DFT results

Ga3Al2P5 (space group R3m)
functional: DFT (PBE)
mean atomic volume: 20.9 Å^3/atom

HfO₂ (hafnia) (space group Pca2₁, no. 29)
functional: DFT (PBEsol)
remark: without LO-TO splitting
highest optical phonon frequency at Γ: 736 cm^-1
expt.: HfO2 (P21/c): highest zone-centre phonon = 773 cm⁻¹ (Raman scattering)

Mo3WSi8 (space group Immm)
functional: DFT (r2SCAN)
electronic density of states near the Fermi level (within about 0.4 eV): 0.097 states/eV per atom

Zn₅Ni₄Rh₄C₄ (space group Cmmm, no. 65)
functional: DFT (PBE)
net magnetization: 0.00 μ_B/atom

ZrCo₂Si₆ (space group P3̄m1, no. 164)
functional: PET-OMat-S (machine-learned potential)
bulk modulus B_0: 137 GPa

HfCdCu₂O₄ (space group C2/m, no. 12), +1% (001) biaxial strain
functional: DFT (PBE)
strain energy: 1.859 meV atom⁻¹
avg. in-plane stress (+ = tension): 2.047 GPa

gamma-gallium selenide (space group R3m, no. 160), -2% (0001) biaxial strain
functional: DFT (LDA)
strain energy: 7.616 meV atom⁻¹
avg. in-plane stress (+ = tension): -2.661 GPa

SnO (tin monoxide) (space group F4̄3m, no. 216)
functional: DFT (PBEsol)
mean atomic volume: 19.4 Å^3/atom
expt.: SnO (P4/nmm): volume = 17.46 Å³/atom (diffraction)